Simulation summary

Formula	Symmetry	Case	lab value	Theory	Remark	Calculated energy gap [eV]
Zn2Sn2BiAsSb2	P1	-	-	HSE06	doubtful	0.3
Ag6Cu	R-3	(11-20)-oriented surface, 3.7 Å thick layer	-	HSE06	-	0.0
ScIn2Ga4AlAs8	Pm	-	-	mTASK	-	1.1
V2Pt	I4/mmm	(001)-oriented surface, 11.8 Å thick layer	-	HSE12	-	0.0
Ta2Nb2Se3S3	Pm	-	-	HISS+SOC	-	0.0
Rh4Co5	I4/mmm	(100)-oriented surface, 7.7 Å thick layer	-	WC	-	0.0
Zr4RhGa	I422	(100)-oriented surface, 9.9 Å thick layer	-	HSE06	-	0.0
BaIrNiAs2	I-4m2	(100)-oriented surface, 4.0 Å thick layer	-	HSE06	-	0.0
bcc vanadium	-	(10-11)-oriented surface, 10.2 Å thick layer	bulk V (Im-3m): band gap = 0 eV (a metal, no gap)	HISS	-	0.0
Y2Co2Ga	Cmmm	-	-	HSE06	-	0.0
Tl2MnCl2Br4	I4/mmm	-	-	r2SCAN	-	0.5
MgLaZn	P-62m	(10-10) surface, 12.7 Å film	-	HSE06	-	0.0